gamma-indium monoselenide (R3m, #160) | PBEsol+D3(BJ) | elastic constant C33 50.15 GPa | elastic constant C44 14.12 GPa | Poisson's ratio (Hill average) 0.285 [experiment: C33 = 36 GPa]
NbMoCN (P3m1), +1% uniaxial strain along [1-100] | PBEsol | mean transverse strain -0.274 %
Fe2PtPd (Cmmm) | PBEsol | computed band gap 0.0 eV
NaLaTi2Se6 (Amm2) | MACE-MPA-0 (machine-learned potential) | lowest optical phonon at the zone centre (negative if imaginary) -54.69 cm⁻¹
Mg$_4$CBr$_4$ (I4/mmm, #139) | PET-OMat-S (machine-learned potential) | lowest optical phonon at the zone centre (negative if imaginary) 80.09 cm⁻¹
PtNiTe2 (R3m), +1.6% biaxial strain in the (0001) plane, other dimensions held | AM05 | density of states within about 0.2 eV of the Fermi level 0.520 states/eV per atom | mean Fermi velocity 6.611 10⁵ m/s
BaSrHfZrO$_6$ (Pmmm, #47) | PBE | volume 15 Å³ per atom
Ga$_2$PN (P$\bar{4}$m2, #115), at 2 gigapascals | PBEsol | volume 15 Å³ per atom
In5Sb3As2 (I-4m2), -2.25% biaxial strain in the (001) plane, other dimensions held | PET-OMat-S (machine-learned potential) | energy relative to the unstrained cell 10.47 meV/atom | mean in-plane stress, positive in tension -2.277 GPa
SnSiGe$_2$ (I$\bar{4}$2d, #122), (001) biaxial strain, ε$_∥$ = +3%, ε$_⊥$ = 0 | PBEsol | mean distance to the nearest neighbour 2.513 Å | shortest distance from Sn to its first shell of neighbours 2.687 Å | longest distance from Sn to its first shell of neighbours 2.687 Å
Ge7Si (P3m1) | LDA (remark: doubtful: it includes the strain energy of another functional's geometry) | formation energy 0.0 eV per atom
Al$_2$B$_2$N$_3$Sb (R3m, #160) | PBE+D3(BJ) | formation energy -0.5 eV per atom